Calculated properties

PBE predicts that NbNaO2 (P63/mmc) has a volume of 11.2 Å³/atom. In the lab, it shows a volume of 11.01 Å³/atom (diffraction).
PET-OMat-S+D3(BJ) (machine-learned potential) predicts that Al4Te2SeS (P3m1) has a bulk modulus of 27 GPa.
PBEsol gives NaCl-type AgCl (rock-salt (B1) input geometry) a volume of 20.2 Å³/atom. Measurements on AgCl (Fm-3m) find a volume of 21.33 Å³/atom (diffraction).
PBEsol predicts that SnPb3O (Pm-3m) has a density of 10.05 g/cm³, a mean distance to the nearest neighbour of 2.707 Å, a lattice constant a of 4.999 Å and a mean distance from the Pb site to its 2 nearest neighbours of 2.500 Å.
PBE gives a sheet of GeBiSbTe4 (under an in-plane biaxial strain of +2%) an energy relative to the unstrained cell of 5.435 meV/atom and a mean in-plane stress, positive in tension of 1.875 N/m.
PBEsol predicts that Al7Te10 (R32) (biaxial ε_∥ = -0.5%, (10-10) plane) has an energy relative to the unstrained cell of 0.280 meV/atom and a mean in-plane stress, positive in tension of -0.252 GPa.
PET-OMat-S (machine-learned potential) predicts that Ni3O4 (Fd-3m) (+1% biaxial strain in the (001) plane) has a lowest optical phonon at the zone centre (negative if imaginary) of -40.00 cm⁻¹.
MACE-MPA-0 (machine-learned potential) predicts that ordered In0.5Ga0.5Te (P4/mmm) has a volume of 28.5 Å³/atom.
GLLB-SC gives Zr3Se2S4 (P-1) a computed band gap of 1.58 eV.
RPBE+D3 gives AlBNP (P-6m2) (uniaxial strain ∥ [11-20]: +3%) an energy relative to the unstrained cell of 14.28 meV/atom and a uniaxial stress, positive in tension of 10.51 GPa.
PBEsol predicts that In2AgCoBa (I4mm) has a density of 7.516 g/cm³, a mean distance to the nearest neighbour of 2.756 Å, a lattice constant a of 4.541 Å, a lattice constant c of 11.44 Å and a mean distance from the Co site to its 5 nearest neighbours of 2.593 Å.
SCAN gives AuAg2Sn (Pmm2) (+1.6% biaxial strain in the (010) plane) a density of states within about 0.2 eV of the Fermi level of 0.287 states/eV per atom.